compound, space group, case, theory, remark, result
FeAlB6, Pmmn, -, "a learned potential, on a structure that the potential relaxed and DFT didn't", -, "equilibrium volume V0 from ML force field relaxation only (no DFT relaxation) 7.76 A^3/atom; MLFF formation energy E_form of the MLFF-optimised structure without DFT re-optimisation -0.021 eV per atom; MLP-predicted formation energy with respect to competing phases for a structure relaxed by the MLP only, without DFT 100 meV/atom"
GdTa3O9, P2_1/m, -, "PBEsol ΔSCF, scaled to measurement", -, estimated energy of the first Ce³⁺ 4f–5d absorption band 3.32 eV
Bi3Sb2Br2F13, Cc, -, DFT-HSE06, -, calculated VBM–CBM gap 4.81 eV
CdInBr3, Pnma, -, r²SCAN+rVV10, -, ΔEf -0.93 eV per atom
Na6LiAl3Ge2O12, P1, (012) surface plane, DFT-r2SCAN, perhaps lowered by a distortion, E_surf 1.08 J/m^2
W3Te2Se4, Cmcm, -, DFT-HSE06, -, calculated minimum direct band gap 1.66 eV
Cd2Al2O5, Ima2, -, DFT-r2SCAN, -, cell volume per atom 11.1 A^3/atom
Mg3Hf2Ta2N8, C2/m, -, DFT-HSE06, -, magnetic moment 0.00 μB per atom
PaPdGa5, P4/mmm, -, DFT-r2SCAN, -, magnetic moment 0.00 μB per atom
Ra2Ba2O(O2)3, P4/nmm, -, DFT-HSE06, -, calculated minimum direct band gap 3.18 eV; bandgap calculated with spin–orbit coupling (SOC) 2.95 eV; ρ_calc 6.74 g/cm3; ΔE vs. competing phases 22 meV/atom
CuTi6N3S6, P-31m, (2-1-12) surface plane, DFT-r2SCAN, -, work function Φ 4.92 eV
CsOs16Si14Sb2, P4/mmm, -, DFT-r2SCAN, -, calculated VBM–CBM gap 0.00 eV
ordered Na0.5Li0.5GdMgSiO4F2, I4_1/acd, -, DFT-r2SCAN, -, ΔEf -3.40 eV per atom
Mn2FeOs2Ir, C2/m, -, DFT-r2SCAN, -, ΔEf -0.12 eV per atom
ZnSbTe, Pnma, (100) surface plane, DFT-r2SCAN, -, E_surf 0.13 J/m^2
NbMo2O6, P42/mnm, -, r²SCAN+rVV10, -, ρ_calc 6.15 g/cm3; ΔE vs. competing phases 56 meV/atom; cohesive energy Ec 6.33 eV per atom; DOS at the Fermi level 0.08 per eV per atom
Ca4Be3(SeO4)F12, P-4m2, -, DFT-HSE06, -, calculated minimum direct band gap 7.44 eV
Ba2Sr2Be2(CN2)3N2, P4/mbm, -, an estimate of Ce³⁺'s light (PBEsol ΔSCF and a learned potential's force constants), -, "estimated Stokes shift of the Ce³⁺ emission 0.38 eV; est. emission FWHM per band (Ce³⁺ doublet, 300 K) 247 meV"
Ti3Nb2N6, P-3m1, -, DFT-r2SCAN, -, ρ_calc 6.30 g/cm3; ΔE vs. competing phases 124 meV/atom; cohesive energy Ec 6.54 eV per atom; DOS at the Fermi level 0.24 per eV per atom
Ni3In2Sn, P-6m2, -, DFT-r2SCAN, -, cell volume per atom 17.0 A^3/atom
Zr7Ni4As8, Pm, -, r²SCAN-L, -, ρ_calc 7.02 g/cm3; DOS at the Fermi level 0.48 per eV per atom
Co11Ni2In, P4/nmm, -, DFT-r2SCAN, -, ρ_calc 8.77 g/cm3; ΔE vs. competing phases 65 meV/atom; cohesive energy Ec 4.52 eV per atom; DOS at the Fermi level 0.66 per eV per atom
ScNb2Os4Al, P4/mmm, -, DFT-r2SCAN, -, incompressibility 256 GPa
Sc2CrMo2O12, Fmm2, -, r²SCAN+rVV10, -, magnetic moment 0.00 μB per atom
ordered Hf0.5Ti0.5N, P6_3/mmc, (10-10) surface plane, DFT-r2SCAN, -, work function Φ 2.97 eV
calcite-type GaBO3, R-3c, -, DFT-HSE06, -, calculated minimum direct band gap 6.25 eV; ρ_calc 4.98 g/cm3; ΔE vs. competing phases -8 meV/atom
OsSbP, P2_1/c, elements: metals, DFT-r2SCAN, -, energy cost of the most favourable interchange of two atoms of different species 5.41 eV
Fe9Co2Cu, P4/mmm, (111) surface plane, DFT-r2SCAN, -, E_surf 2.55 J/m^2
CdF2·2H2O, C222_1, -, r²SCAN+D4, -, ρ_calc 3.78 g/cm3; ΔE vs. competing phases 24 meV/atom
Tl4RhRu3O14, Pmma, -, DFT-r2SCAN, -, cell volume per atom 12.1 A^3/atom
Sc2Al2C3, R-3m, (0001) surface plane, DFT-r2SCAN, -, valence band maximum below the vacuum level 3.61 eV
ReRh, Pnma, -, DFT-r2SCAN, -, "current spin polarization P (majority minus minority) 0.00 %; lowest Drude plasma frequency in any crystal direction 4.80 eV; maximum directional plasma frequency ωp,max 5.52 eV; ρλ 9.7 10⁻¹⁶ Ω m²; resistivity–mean free path product along the most favorable axis 8.6 10⁻¹⁶ Ω m²; ρ × λ (worst-case axis) 10.8 10⁻¹⁶ Ω m²"